Computed values

Crystal & Symmetry & System & Theory & Remark & Theoretical energy band gap [eV] & observed \\
\hline
ScGe2 & No. 63 & (001)-oriented surface, 5.7 Å film & DFT (PBEsol) & - & 0.00 & bulk ScGe2 (Cmcm): band gap 0 eV (a metal, no gap) \\
Ir2Co3 & No. 139 & (110)-oriented surface, 5.6 Å film & PBEsol+DMFT & - & 0.00 & - \\
Cr2FeAl & No. 216 & - & DFT (PBEsol) & doubtful & 0.00 & - \\
InGaAl3Sb5 & No. 160 & (11-20)-oriented surface, 4.4 Å film & HISS & - & 2.10 & - \\
Mn2CoZn & No. 216 & (110)-oriented surface, 8.0 Å film & HSE06 hybrid DFT & - & 0.00 & - \\
CaGa2Al & No. 62 & (001)-oriented surface, 11.2 Å film & WC & - & 0.00 & - \\
CsSrBr3 & No. 161 & (11-20)-oriented surface, 8.4 Å film & HSEsol & - & 5.33 & - \\
Ga2Al2PSb3 & No. 25 & - & r2SCAN meta-GGA & - & 0.45 & - \\
MgHfBi & - & (100)-oriented slab, about 11 Å thick ({110} on the underlying tetragonal axes), with Hg for the outermost Mg & DFT (PBEsol) & - & 0.00 & - \\
Y2Ge3 & Immm & (001) surface, 4.2 Å film & DFT (PBEsol) & - & 0.00 & - \\
HfZrN2 & No. 12 & (010)-oriented surface, 7.9 Å film & r²SCAN+rVV10 & - & 0.00 & - \\
NbMo2 & No. 139 & (110)-oriented surface, 13.4 Å film & HISS & - & 0.00 & - \\
TiNb5Mo6 & Immm & (001) surface, 13.5 Å film & DFT (PBEsol) & - & 0.00 & - \\
Ti4MoC4 & No. 87 & (001)-oriented surface, 6.5 Å film & HSE06 hybrid DFT & - & 0.00 & - \\
Cs2SeO3 & No. 164 & - & HSE06 hybrid DFT & - & 5.53 & - \\
Rh3Ga2Al2 & R-3m & (0001) surface, 13.5 Å film & WC & - & 0.00 & - \\
ScMnRuSi2 & No. 119 & (100)-oriented surface, 5.8 Å film & HSE06 hybrid DFT & - & 0.00 & - \\
Cu2MoO5 & No. 12 & - & DFT (PBEsol) & - & 0.00 & - \\
Sn3GeSe4 & No. 13 & (110)-oriented surface, 10.5 Å film & HSE06 hybrid DFT & - & 0.87 & - \\
BeHg2PbS4 & No. 111 & - & r2SCAN meta-GGA & - & 0.38 & - \\
PtTe & - & (101)-oriented slab, about 14 Å thick, with S for the outermost Te & HSE06 hybrid DFT & - & 0.79 & - \\
BeGeN2 & No. 33 & (100)-oriented surface, 12.9 Å film & HISS & - & 3.24 & bulk BeGeN2 (Pmc21): band gap 4.9 eV (powder, diffuse reflectance) \\
In2VO5 & No. 63 & - & PBEsol+DMFT & - & 0.50 & - \\
Sc5Ru & No. 2 & - & DFT (PBEsol) & - & 0.00 & - \\
Hf6PdGa2 & P-62m & - & HSE06 hybrid DFT & - & 0.00 & - \\
Y4CoAg & No. 15 & (110)-oriented surface, 13.5 Å film & DFT-LDA & - & 0.00 & - \\
AgAl4InSe8 & No. 111 & - & WC & - & 0.58 & - \\
CeOs2Si2 & No. 139 & (100)-oriented surface, 6.2 Å film & PBEsol+SOC & - & 0.00 & - \\
Co6Cu & No. 12 & - & HSE06 hybrid DFT & - & 0.00 & - \\
InAl2B2As5 & No. 160 & (11-20)-oriented surface, 5.7 Å film & HISS & - & 0.90 & - \\
TlTaSe3 & No. 62 & - & r²SCAN+D3(BJ)-ATM & - & 0.43 & - \\
W2SeTe3 & Pmc21 & sheet, 1 layer & DFT-LDA & - & 1.15 & - \\